vdW-DF-cx predicts that alpha-cerium dicarbide has a spin moment per Ce atom of 0.00 μ_B. Experimentally, it has an ordered moment of 1.74 μB (for Ce, 5 K, neutron powder diffraction).

vdW-DF3-opt2 gives filled skutterudite CeFe4P12 an elastic stiffness c33 of 362 GPa, an elastic stiffness c44 of 130 GPa and an elastic stiffness c66 of 130 GPa.

r2SCAN gives NaCl-type ytterbium(II) selenide a length of lattice vector a of 5.836 angstrom. When it is measured, a = 5.93 Å.

vdW-DF2 gives AsCeRh (Pnma, No. 62) a spin moment per Ce atom of 0.65 μ_B.

r2SCAN0 predicts that P2Se5 (P21/c) (on the r2SCAN+rVV10 structure) has a calculated direct band gap of 2.82 eV.

r2SCAN+D3 predicts that magnesium dibromide (P-3m1, No. 164) has an atomic volume of 27 Å^3/atom.

PET-MAD (a learned potential that was trained on r2SCAN), at its own relaxed structure and not DFT's gives α-potassium acid fluoride (I4/mcm, No. 140) an atomic volume of 13 Å^3/atom. Measurements on KHF2 (I4/mcm) find a volume of 13.68 Å³/atom (diffraction).

r2SCANh gives rock-salt BaO (Fm-3m) a high-frequency dielectric constant of 3.71. Experiment gives BaO (Fm-3m) an electronic permittivity of 3.9 (from n squared).

RPBE gives ZrPd (Cmcm) an E_f of -0.6 eV/atom. In experiments on ZrPd (Cm), the formation enthalpy is -122.6 kJ/mol (high-temperature mixing calorimetry at 1400 K).

r2SCAN gives skutterudite CeRu4Sb12 an E_f of -0.4 eV/atom.

HSE06+D3 predicts that spinel CdCr2Se4 (Fd-3m) (remark: D3 may have made this false) has an E_f of -0.9 eV/atom.

AM05 gives L12 Rh3Ta an atomic volume of 14 Å^3/atom. In experiments on it, the volume is 14.38 Å³/atom (diffraction).

PBE gives monoclinic Li2ZrO3 (C2/c) a length of lattice vector a of 5.451 angstrom, a b-axis lattice constant of 9.078 angstrom, a lattice constant c of 5.452 angstrom and an angle between the a and c axes of 112.68 °. As measured, it has a = 5.427, b = 9.031, c = 5.423 Å (powder X-ray diffraction, on the paper's own axes).

HSE06+D3 gives zincblende gallium(III) antimonide (F-43m, No. 216) a calculated bandgap energy of 1.1 eV. Experimentally, it has a band gap of 0.7 eV (zincblende, 300 K).

r2SCAN gives TbPO4 (I41/amd) a compression modulus of 154 GPa.

optB86b-vdW predicts that spinel tritin tetranitride has an elastic stiffness c33 of 250 GPa, an elastic stiffness c44 of 126 GPa and an elastic stiffness c66 of 126 GPa.

LDA gives Na2O11Ta4 (R-3c, No. 167) an atomic volume of 12 Å^3/atom. In the lab, it shows a volume of 11.92 Å³/atom (293 K, diffraction).

HSE06+D3 predicts that C15 Al2Ca (Fd-3m, No. 227) has a compression modulus of 65 GPa. In experiments on it, the bulk modulus is 47 GPa.

PBE gives Heusler AlHfPd2 an atomic volume of 17 Å^3/atom.

rev-vdW-DF2 predicts that orthorhombic caesium lead bromide (remark: it relaxed far from the starting structure) has a compression modulus of 18 GPa. Experimentally, it has a bulk modulus of 17.5 GPa (orthorhombic perovskite, 300 K, high-pressure synchrotron powder XRD).

RPBE gives Ag2GeIn2Se6 (Cc, No. 9) an atomic volume of 30 Å^3/atom. Experimentally, it has a volume of 25.76 Å³/atom (diffraction).

rev-vdW-DF2 gives alpha-manganese monoarsenide a length of lattice vector a of 3.616 angstrom and a lattice constant c of 5.472 angstrom. When it is measured, a = 3.71, c = 5.691 Å (NiAs type, 293 K).

HSE06 predicts that GeIn2Li2S6 (Cc, No. 9) has a length of lattice vector a of 12.311 angstrom, a b-axis lattice constant of 7.186 angstrom, a lattice constant c of 12.256 angstrom and an angle between the a and c axes of 109.96 °. Experiment gives it a = 12.165, b = 7.084, c = 12.131 Å (single crystal, 296 K, single-crystal diffraction, on the paper's own axes).

optB88-vdW gives tiemannite (mercury(II) selenide) an E_f of -0.1 eV/atom. Experimentally, it has a formation enthalpy of -59 kJ/mol (cubic).